First-principles data

DFT (r2SCAN) run on Chevrel-phase NaMo6Se8 finished: volume = 21.4 Å³/atom; vs observed: volume 20.66 Å³/atom (300 K, diffraction)
DFT (r2SCAN) run on TlScS2 in R-3m finished: density = 5.58 g/cm³